Crystal, Space group, Case, Theory, Remark, Result, expt.
IrMo, "P-6m2, no. 187", "(11-20) face, 8.3 Å thick layer", PW91, -, average DOS within approximately ±0.2 eV of the Fermi level 1.089 states/eV per atom, -
GeSSe, P2/m, "sheet, 2 layers", PBE+D3, doubtful, average DOS within approximately ±0.2 eV of the Fermi level 0.107 states/eV per atom, -
C3Ta2V, "Immm, no. 71", "(001) face, 18.6 Å thick layer", PBE, -, average DOS within approximately ±0.2 eV of the Fermi level 0.516 states/eV per atom, -
Fe2Ni9Pt, "P-3m1, no. 164", "(0001) face, 18.6 Å thick layer", PBE, -, average DOS within approximately ±0.2 eV of the Fermi level 1.145 states/eV per atom; spin polarization near the Fermi level -64.97 %; maximum atom-resolved spin moment 3.071 Bohr magnetons, -
B3N2P, "P3m1, no. 156", -, PBEsol, -, average DOS within approximately ±0.2 eV of the Fermi level 0.063 states/eV per atom; Hill-averaged shear modulus G_H 189.4 GPa; Young's modulus (Voigt–Reuss–Hill average) 454.7 GPa; elastic stiffness coefficient c11 464.5 GPa; elastic stiffness coefficient c12 76.15 GPa; elastic stiffness coefficient c13 146.6 GPa, -
MnSe, -, "(001) film, roughly 8 angstroms thick", PBEsol, not the ground state, average DOS within approximately ±0.2 eV of the Fermi level 0.398 states/eV per atom; spin polarization near the Fermi level -14.65 %; maximum atom-resolved spin moment 4.172 Bohr magnetons, -
WMoGe2Si2, P4mm, -, PBEsol, -, average DOS within approximately ±0.2 eV of the Fermi level 0.161 states/eV per atom, -
CoNiSi2, "P2_1, no. 4", -, r²SCAN+rVV10, -, average DOS within approximately ±0.2 eV of the Fermi level 0.385 states/eV per atom, -
AuGa2, Fm-3m, "(111) surface, 7.2 Å film", PBE, -, average DOS within approximately ±0.2 eV of the Fermi level 0.413 states/eV per atom, -
AuCuSn2, "P-6m2, no. 187", -, r2SCAN, -, average DOS within approximately ±0.2 eV of the Fermi level 0.322 states/eV per atom, -
NiSi, Pmmn, "(110) surface, 8.8 Å film", r2SCAN, -, average DOS within approximately ±0.2 eV of the Fermi level 0.239 states/eV per atom, -
Au3Bi, "Pmmn, no. 59", -, PBEsol, doubtful, average DOS within approximately ±0.2 eV of the Fermi level 0.429 states/eV per atom, -
fcc Ni, -, -, LDA, -, average DOS within approximately ±0.2 eV of the Fermi level 1.652 states/eV per atom; mean Fermi speed 2.843 10⁵ m/s; spin polarization near the Fermi level -78.62 %; maximum atom-resolved spin moment 0.601 Bohr magnetons, "ordered moment 0.62 μB (for Ni, neutron scattering)"
AsGe2V, "R3m, no. 160", "sheet, 2-layer", rev-vdW-DF2, -, average DOS within approximately ±0.2 eV of the Fermi level 0.546 states/eV per atom, -
CoPd, "P-3m1, no. 164", -, LDA, -, average DOS within approximately ±0.2 eV of the Fermi level 0.801 states/eV per atom; mean Fermi speed 3.986 10⁵ m/s; spin polarization near the Fermi level -49.08 %; maximum atom-resolved spin moment 1.774 Bohr magnetons, "CoPd (phase not stated): ordered moment 2 μB (for Co, neutron diffraction)"
CaSi2, -, "(11-20) film, about 8 Å thick, with magnesium in place of the outermost calcium", r2SCAN, -, average DOS within approximately ±0.2 eV of the Fermi level 0.289 states/eV per atom, -
Co3Si, P63/mmc, "(0001) surface, 7.9 Å film", PBEsol, -, average DOS within approximately ±0.2 eV of the Fermi level 1.337 states/eV per atom; spin polarization near the Fermi level -71.56 %; maximum atom-resolved spin moment 1.383 Bohr magnetons, -
Mo2Ta, "Fmmm, no. 69", -, optB86b-vdW, -, average DOS within approximately ±0.2 eV of the Fermi level 0.510 states/eV per atom; mean Fermi speed 7.797 10⁵ m/s, -
Cu3Se2, "P-42_1m, no. 113", -, r2SCAN, -, average DOS within approximately ±0.2 eV of the Fermi level 0.823 states/eV per atom, -
Mo, "Im-3m, no. 229", "(001) face, 11.0 Å thick layer", r²SCAN+rVV10, -, average DOS within approximately ±0.2 eV of the Fermi level 0.902 states/eV per atom, -
Ta4SeS, P4mm, "(110) surface, 4.7 Å film", PBEsol, -, average DOS within approximately ±0.2 eV of the Fermi level 0.854 states/eV per atom, -
BaAl4, I4/mmm, -, PBE, -, average DOS within approximately ±0.2 eV of the Fermi level 0.268 states/eV per atom, -
WMoSi4, -, "(010) film, about 8 Å thick ({001} on the underlying tetragonal axes)", LDA (VWN), doubtful, average DOS within approximately ±0.2 eV of the Fermi level 0.494 states/eV per atom, -
Ga4Ni3, "C2/m, no. 12", -, PBEsol, -, average DOS within approximately ±0.2 eV of the Fermi level 0.460 states/eV per atom, -